{"compound": "cubic SrTaO3", "method": "PBE", "bulk modulus [GPa]": 184}
{"compound": "CaCdCl4", "system": "sheet", "method": "PBEsol", "mean distance to the nearest neighbour [Å]": 2.652, "height between the outermost atoms [Å]": 2.880, "lattice constant a [Å]": 3.937, "lattice constant b [Å]": 6.777, "mean distance from the Cd site to its 6 nearest neighbours [Å]": 2.644}
{"compound": "Sc2TiBiO6", "space_group": "R3", "system": "(11-20) biaxial strain, ε = +2.4%", "method": "PBEsol", "lattice constant c [Å]": 14.67, "density [g/cm³]": 5.834, "mean distance to the nearest neighbour [Å]": 2.039, "shortest distance from Bi to its first shell of neighbours [Å]": 2.274, "longest distance from Bi to its first shell of neighbours [Å]": 2.333, "strain normal to the (11-20) plane [%]": -2.341}
{"compound": "AgInI4", "space_group": "R-3m", "method": "PBE+D3(BJ)", "density of states within about 0.4 eV of the Fermi level [states/eV per atom]": 0.755}
{"compound": "cubic ZrO2", "space_group": "Fm-3m", "experiment": "ZrO2 (monoclinic, P21/c): highest zone-centre phonon 753 cm⁻¹ (powder, Raman spectroscopy)", "method": "PET-OMAD-S (machine-learned potential)", "remark": "without LO-TO splitting", "highest zone-center phonon [cm⁻¹]": 561}
{"compound": "Sr2HfRuO6", "space_group": "C2/m", "system": "(001) in-plane biaxial strain of +4.5%, no out-of-plane cell relaxation", "method": "MACE-MPA-0 (machine-learned potential)", "energy relative to the unstrained cell [meV/atom]": 54.48, "mean in-plane stress, positive in tension [GPa]": 13.50}
{"compound": "Sb2Te3", "system": "2D form", "method": "HSE06@PBE", "ionization energy [eV]": 4.97}
{"compound": "TiTaSi4", "space_group": "F222", "system": "-3% biaxial strain in the (001) plane", "method": "PBE", "lattice constant a [Å]": 4.674, "lattice constant b [Å]": 8.085, "lattice constant c [Å]": 8.754, "density [g/cm³]": 6.850, "mean distance to the nearest neighbour [Å]": 2.548, "shortest distance from Ta to its first shell of neighbours [Å]": 2.596}
{"compound": "rutile (TiO2)", "system": "(001) in-plane biaxial strain of -3%, no out-of-plane cell relaxation", "experiment": "unstrained TiO2 (rutile, P42/mnm): band gap 3.0 eV (bulk)", "method": "PBEsol", "calculated band gap [eV]": 1.89}
{"compound": "Ba3Mo2O7", "space_group": "I4/mmm", "method": "PBEsol", "calculated band gap [eV]": 0.00}
{"compound": "Pb4Ga", "space_group": "I4/mmm", "method": "PBE", "volume [Å³ per atom]": 29.4}
{"compound": "HfVSi4", "space_group": "Amm2", "method": "PET-OMAD-S (machine-learned potential)", "remark": "without LO-TO splitting", "highest zone-center phonon [cm⁻¹]": 455}